Computed values

| Crystal | Space group | Method | Shear modulus [GPa] | Young's modulus [GPa] | experimental value |
|---|---|---|---|---|---|
| K$_2$PtTe$_2$ | Immm, no. 71 | r2SCAN+rVV10 | 13 | 33 | - |
| FeCo$_{11}$ | P-62m, no. 189 | DFT-r2SCAN | 50 | 140 | - |
| Os$_2$SnSi$_3$ | C222$_1$, no. 20 | DFT-r2SCAN | 91 | 233 | - |
| Sr3Fe2TiO8 | P4/mmm | r2SCAN+U | 77 | 197 | - |
| Ta$_3$Co$_2$Sb$_2$ | I4/mmm, no. 139 | DFT-r2SCAN | 25 | 64 | - |
| Ac$_4$Bi$_2$MgO$_4$ | I4/mmm, no. 139 | DFT-r2SCAN | 38 | 96 | - |
| GaSn$_2$Bi | I-42d, no. 122 | r2SCAN+rVV10 | 22 | 56 | - |
| LiWIn$_{26}$P$_{26}$ | Cm, no. 8 | DFT-r2SCAN | 29 | 76 | - |
| Sr5NiPd2Zn2 | Cmc21 | DFT-r2SCAN | 17 | 43 | - |
| Li$_6$Pt$_2$Cu | R-3m, no. 166 | DFT-r2SCAN | 27 | 70 | - |
| RbGaO$_2$ | Pbca, no. 61 | DFT-r2SCAN | 33 | 85 | - |
| Sr$_4$Al$_6$O$_{12}$Te | I-43m, no. 217 | DFT-r2SCAN | 39 | 101 | - |
| CaScAlSiO6 | P21/c | DFT-r2SCAN | 66 | 168 | - |
| Cu$_2$O | C2/m, no. 12 | r2SCAN+U+rVV10 | 4 | 12 | Cu2O (Pn-3m): shear modulus 10.3 GPa (single crystal, ultrasonic), Young's modulus 30.1 GPa |
| NaLiLa$_6$Co$_4$Zn$_2$B$_4$ | P4mm, no. 99 | r2SCAN+rVV10 | 31 | 75 | - |
| Mo2O5(TeO3) | P-1 | r2SCAN+rVV10 | 33 | 83 | - |